DFT results

Formula & Space group & System & Theory & Remark & Result & experiment \\
\hline
1T-SnSe$_2$ & - & - & RPA@r²SCAN & doubtful: it includes the strain energy of another functional's geometry & ΔE$_f$ -0.43 eV per atom & formation enthalpy = -120 kJ/mol (298 K, thermochemical tables) \\
1T'-TaTe2 & C2/m & at 6 GPa & r²SCAN+D3(BJ) & - & longest Ta bond length in the first coordination shell 2.853 Å; ΔV/V$_0$ -10.10 % & - \\
CrB-type NbB & Cmcm & - & LAK & - & density of states within about 0.2 eV of the Fermi energy 0.227 states/eV per atom; avg. Fermi velocity v$_F$ 6.148 10⁵ m/s & - \\
intermetallic ScPtAuCu & Pmmm & - & hybrid DFT (HSE06) & - & density of states within about 0.2 eV of the Fermi energy 0.377 states/eV per atom; avg. Fermi velocity v$_F$ 6.434 10⁵ m/s & - \\
neptunium palladium silicide NpPd$_2$Si$_2$ & I4/mmm & - & DFT-PBEsol & not the ground state & total magnetic moment per atom 0.74 μB per atom & - \\
intermetallic MnCoSn$_2$ & P6/mmm & parallel spins & DFT (LDA) & - & volume 16.6 Å³/atom & - \\
strontium oxide Sr$_4$O$_3$ & R$\bar{3}$m & at 4 GPa & MS2 & - & density of states within about 0.2 eV of the Fermi energy 0.295 states/eV per atom & - \\
nickel germanide NiGe & I4/mmm & - & BEEF-vdW & - & ΔE$_f$ -0.15 eV per atom & - \\
MnP-type PdSi & Pnma & - & HISS & - & incompressibility 174 GPa & - \\
GeC & P6$_3$/mmc & uniaxial [0001] strain of -1.2% & GW (G₀W₀@HSE06) & - & calculated lowest direct bandgap 1.090 eV & - \\
V$_3$CP & Cmcm & -1% equibiaxial strain in (001) & EV93 & - & density of states within about 0.2 eV of the Fermi energy 0.735 states/eV per atom & - \\
CuAgCdSiSe$_2$Te$_2$ & C2 & - & hybrid DFT (HSE06) & - & lattice parameter a 8.488 Å; unit-cell edge length b 11.76 Å; c lattice constant 6.022 Å; theoretical density 5.573 g/cm^3; avg. NN distance r$_{NN}$ 2.479 Å & - \\
HfW4Si3C8 & P3m1 & +3% biaxial strain in the (0001) plane & DFT (r2SCAN) & - & out-of-plane strain normal to (0001) -2.089 % & - \\
ordered Ga$_2$CS$_{0.5}$Te$_{0.25}$Se$_{0.25}$ & Imm2 & using the Sc$_8$C$_4$S$_2$TeSe cell parameters & DFT (r2SCAN) & - & density of states within about 0.4 eV of the Fermi energy 0.149 states/eV per atom & - \\
intermetallic TaMoCo$_5$Cu & P4/mmm & - & MGGAC & - & total magnetic moment per atom 0.13 μB per atom & - \\
HgCd$_2$S$_2$Te & P3m1 & - & Stillinger-Weber (force field) & - & lowest zone-center optical phonon frequency (negative if imaginary) 27.55 cm-1 & - \\
calcium cerium oxide CaCe$_2$O$_4$ & Fd$\bar{3}$m & - & PBEsol+SOC & - & maximum spin magnetic moment on a single atom 0.857 Bohr magnetons; magnitude of the largest atomic orbital magnetic moment 0.611 Bohr magnetons & - \\
TiNbW2Al12 & Pmmm & - & DFT (r2SCAN) & - & density of states within about 0.4 eV of the Fermi energy 0.313 states/eV per atom & - \\
Mn2Ir4InAl & P4/mmm & - & DFT-PBEsol & - & lowest zone-center optical phonon frequency (negative if imaginary) 85.42 cm-1 & - \\
Ni2In-type CaH$_2$ & P6$_3$/mmc & initial space group Cmcm & DFT (r2SCAN) & - & optical absorption threshold at 10 per micron 2.988 eV; reflectivity at 589 nm 16.16 %; n(589 nm) 2.345; extinction coefficient at 589 nm 0.000; n(193 nm) 1.251; extinction coefficient at 193 nm 1.795 & - \\
BaCaNH & P6$_3$mc & +2.4% uniaxial deformation along [0001], cell otherwise fixed & DFT-PBEsol & - & strain energy per atom 2.290 meV/atom; applied uniaxial stress (σ > 0 for tension) 1.769 GPa & - \\
copper zinc germanide Cu$_9$Zn$_2$Ge & P4/mmm & - & optB88-vdW & - & volume 12.6 Å³/atom & - \\
intermetallic LaCu$_4$In & Cmmm & - & PET-OMat-S (machine-learned potential) & without LO-TO splitting & highest Γ-point phonon frequency 216 cm-1 & - \\
intermetallic Co$_3$AgCu$_4$In$_4$ & P3m1 & - & DFT (r2SCAN) & doubtful: it includes the strain energy of another functional's geometry & ΔE$_f$ 0.19 eV per atom & - \\
lanthanum vanadium oxide LaV$_2$O$_6$ & C2/m & +1.5% equibiaxial strain in (010) & hybrid DFT (HSE06) & - & total magnetic moment per atom 0.11 μB per atom & - \\
Co8Ru & I4/mmm & - & DFT-PBEsol & - & arithmetic mean of the Voigt and Reuss shear moduli 117.7 GPa; E$_{Hill}$ 299.7 GPa; C11 406.1 GPa; C12 69.49 GPa; C13 177.3 GPa; C33 322.6 GPa & - \\
C$_{10}$H$_7$Sb$_3$ & P$\bar{1}$ & - & rVV10 & - & volume 15.0 Å³/atom & - \\
In3Al3As2Sb4 & P3m1 & on the lattice of Ga3Al3As2Sb4 & hybrid DFT (HSE06) & - & calculated E$_g$ 0.52 eV & - \\
ordered Sn$_{0.5}$Ge$_{0.5}$S$_{0.5}$Se$_{1.5}$ & P3m1 & +2.4% equibiaxial strain in (0001) & SCAN & - & calculated lowest direct bandgap 0.623 eV & - \\
MoCd6 & Fm-3m & - & SCAN+rVV10 & - & total magnetic moment per atom 0.03 μB per atom & - \\
Co5Ni2Si2Ge2 & P3m1 & +2% uniaxial strain along [11-20] & DFT-PBEsol & - & volume 11.4 Å³/atom & - \\
intermetallic Y$_2$AuPd$_3$ & P4mm & +1.5% uniaxial deformation along [100], cell otherwise fixed & BEEF-vdW & doubtful & density of states within about 0.2 eV of the Fermi energy 0.422 states/eV per atom & - \\